First-principles data

Calculations on ε-Ag3Sn (space group Pmmn) with PET-OMat-S (machine-learned potential) yield a volume per atom of 19.5 A^3/atom. In the lab, Ag3Sn (Pmmn) shows a volume of 18.49 Å³/atom (diffraction).

Calculations on W4B3 (space group C2/m) with DFT (PBEsol) yield a volume per atom of 11.4 A^3/atom.

Calculations on Co4Pt4Ni (space group I4/mmm) with GAM yield a volume per atom of 13.4 A^3/atom.

With PET-OMat-S (machine-learned potential), we obtain for Ag4CuAuV2Te8 (space group I-4m2) a volume per atom of 32.3 A^3/atom.